A (001) film of WSi<sub>2</sub> (thickness of about 12 Å, with substitution of the outermost Si by As) was studied in PBEsol, where its vacuum work function equals 5.0 eV.

Within PBE+D3(BJ), arsenic substituting for tellurium (site 2 of 4) in a sheet of BiSbSeTe<sub>2</sub> (1 in every 8 substituted) (remark: doubtful) is found to have a vacuum work function of 5.1 eV.

Within rev-vdW-DF2, a sheet of NbW2S4Se2 [Cm] (1 layer) (remark: doubtful) is found to have a vacuum work function of 5.9 eV.

A sheet of monoclinic MoTe<sub>2</sub> (layer count 1) was studied in PBE+D3(BJ), where its vacuum work function equals 4.4 eV. As measured, MoTe2 (1T' (monoclinic), P21/m) has a work function of 4.5 eV (film, UPS).

RhCo(11-20) [#187] (slab thickness = 5.3 Å) was studied in PBE, where its vacuum work function equals 4.5 eV.

Within PBE, Hg(11-20) [#194] (slab thickness = 21.1 Å) is found to have a vacuum work function of 4.6 eV. In the lab, Hg (solid, R-3m) shows a work function of 4.49 eV (83 to 234 K, photoelectric threshold).

A (110) film of RuNiSi<sub>2</sub> (thickness of about 8 Å, with substitution of the outermost Ru by Ir) was studied in r²SCAN+rVV10, where its vacuum work function equals 5.1 eV.

ZnAuGe<sub>2</sub>(100) [#31] (slab thickness = 8.0 Å) was studied in revPBE, where its vacuum work function equals 4.4 eV.

Within r2SCAN, AgZn<sub>2</sub>(10-10) [#194] (slab thickness = 8.8 Å) is found to have a vacuum work function of 4.3 eV.

Within SCAN, C54-TiSi<sub>2</sub>(100) (slab thickness = 6.0 Å) is found to have a vacuum work function of 4.0 eV. Experimentally, TiSi2 (Fddd) has a work function of 4 eV.

fcc Au(001) (slab thickness = 8.2 Å) was studied in optB88-vdW, where its vacuum work function equals 5.4 eV. Experimentally, it has a work function of 5.47 eV (fcc, single crystal, (001) face).

Within LDA, the (100) surface of SnSi4C3Ge2 [I-4m2] (6.9 Å film) is found to have a vacuum work function of 4.8 eV.

Li<sub>2</sub>RuSb<sub>2</sub>(010) [#63] (slab thickness = 14.0 Å) was studied in LDA, where its vacuum work function equals 3.9 eV.

Within PBE, Mg<sub>3</sub>Sc(111) [#221] (slab thickness = 7.8 Å) is found to have a vacuum work function of 3.0 eV.

Within PBE, the (100) surface of KZn2Ga2 [P4/nmm, No. 129] (film 8.9 angstroms in thickness) is found to have a vacuum work function of 3.4 eV.

TiNbSi<sub>4</sub>(010) [#38] (slab thickness = 3.5 Å) was studied in PBEsol, where its vacuum work function equals 4.7 eV.